DFT results

* tetragonal La₂Pd₄Sb₂AsP [P4̄m2, tetragonal], periodic 1/1 multilayer: HSE06 cell volume per atom 20.7 Å³/atom
* tetragonal Mg₂Ag₂AsP [P4/nmm, tetragonal], periodic 4/4 multilayer: r2SCAN cell volume per atom 18.3 Å³/atom
* monoclinic CuPtCo₂O₄ [P2/m, monoclinic], periodic 1/1 multilayer: vdW-DF3-opt2 cell volume per atom 10.1 Å³/atom
* tetragonal ZrTiGe₂O₈ [I4̄m2, tetragonal], periodic 1/1 multilayer: PBEsol cell volume per atom 11.1 Å³/atom
* Y2NiRh [Pmma], 1 + 1 superlattice: SevenNet-0 (machine-learned potential) cell volume per atom 22.2 Å³/atom
* tetragonal HfTiCo₂Pd₂In₂ [P4mm, tetragonal], periodic 1/1 multilayer: PBEsol cell volume per atom 15.3 Å³/atom
* trigonal Sr₆Sn₂O [P3̄m1, trigonal]: SOGGA cell volume per atom 30.8 Å³/atom
* trigonal Hf₂C [P3̄m1, trigonal]: PET-OMAD-S (machine-learned potential) cell volume per atom 16.2 Å³/atom
* trigonal In₄Sb [P3̄m1, trigonal]: PBEsol (remark: doubtful: differences from other cells or methods may come from unequal k-meshes, smearings or other settings) cell volume per atom 26.0 Å³/atom
* tetragonal Ta₂WFe [P4/mmm, tetragonal]: MACE-MPA-0 (machine-learned potential) cell volume per atom 15.8 Å³/atom
* orthorhombic Cu₃AsSe₂S₂ [Cmm2, orthorhombic], periodic 1/1 multilayer: PBEsol cell volume per atom 19.5 Å³/atom
* tetragonal TaVIr₂ [P4/mmm, tetragonal], periodic 4/4 multilayer: PBEsol cell volume per atom 14.6 Å³/atom
* orthorhombic CaMgPb₂P₄ [P222₁, orthorhombic], periodic 2/2 multilayer: r2SCAN cell volume per atom 28.7 Å³/atom
* tetragonal MgY₃Al₂ [P4/mmm, tetragonal]: r2SCAN cell volume per atom 24.7 Å³/atom
* orthorhombic WRh₂ [Cmcm, orthorhombic]: SevenNet-0 (machine-learned potential) cell volume per atom 14.7 Å³/atom
* orthorhombic CoNiSi₂ [Pmn2₁, orthorhombic], periodic 2/2 multilayer: PET-OMat-S (machine-learned potential) cell volume per atom 11.9 Å³/atom
* Mn2Fe4SnSi [P4/nmm], 2 + 2 superlattice: PBEsol cell volume per atom 11.6 Å³/atom
* WZ gallium monoarsenide: PBEsol cell volume per atom 22.7 Å³/atom; vs experiment: GaAs (F-43m): volume = 22.59 Å³/atom (diffraction)
* CrHfC2 [I41/amd]: SevenNet-l3i5 (machine-learned potential) cell volume per atom 10.7 Å³/atom
* A15 Nb₃In: SevenNet-l3i5 (machine-learned potential) cell volume per atom 19.0 Å³/atom; vs experiment: volume = 18.64 Å³/atom (diffraction)
* tetragonal InGaP₂ [P4̄2₁m, tetragonal], periodic 2/2 multilayer: HSE06 cell volume per atom 24.1 Å³/atom
* rhombohedral ZnCdSe₂ [R3m, rhombohedral], periodic 1/1 multilayer: Stillinger-Weber (force field) cell volume per atom 25.1 Å³/atom
* Ag6InSn [Cmmm], 1 + 1 superlattice: PET-OMat-S (machine-learned potential) cell volume per atom 19.2 Å³/atom
* hexagonal BaHOBr [P6₃mc, hexagonal]: optPBE-vdW cell volume per atom 24.1 Å³/atom
* Mo4IrRhCo2 [P4/nmm], 2 + 2 superlattice: r2SCAN+rVV10 cell volume per atom 13.6 Å³/atom
* rhombohedral Hf₂CoIrNi₂Si₆ [R3m, rhombohedral], periodic 1/1 multilayer: PET-OMat-S (machine-learned potential) cell volume per atom 15.2 Å³/atom
* tetragonal HfRu₂Cu [P4/mmm, tetragonal]: r2SCAN cell volume per atom 14.6 Å³/atom
* orthorhombic CuAgAs₂S₂ [Pmc2₁, orthorhombic], periodic 1/1 multilayer: SG4 cell volume per atom 20.6 Å³/atom
* orthorhombic TiTaMoCo [Imm2, orthorhombic]: EAM (force field) (remark: doubtful: it relaxed to a cell whose proportions differ from the given one's by over 8%) cell volume per atom 15.7 Å³/atom
* rhombohedral CuSbTe₂ (copper antimony ditelluride) [R3̄m, rhombohedral]: MACE-MPA-0 (machine-learned potential) cell volume per atom 36.9 Å³/atom
* tetragonal Pt₃Rh₃Mg₄In₂ [P4/mmm, tetragonal], periodic 1/1 multilayer: PET-OMat-S (machine-learned potential) cell volume per atom 16.2 Å³/atom
* monoclinic Ge₂HfZrO₆ [Pc, monoclinic], periodic 2/2 multilayer: SevenNet-l3i5 (machine-learned potential) cell volume per atom 14.8 Å³/atom